C5H5AlBr3N (P21/c): calculated and measured properties

Volume: calculated: r2SCAN+rVV10 15.93 Å³/atom | expt.: 16.41 Å³/atom (123 K, diffraction)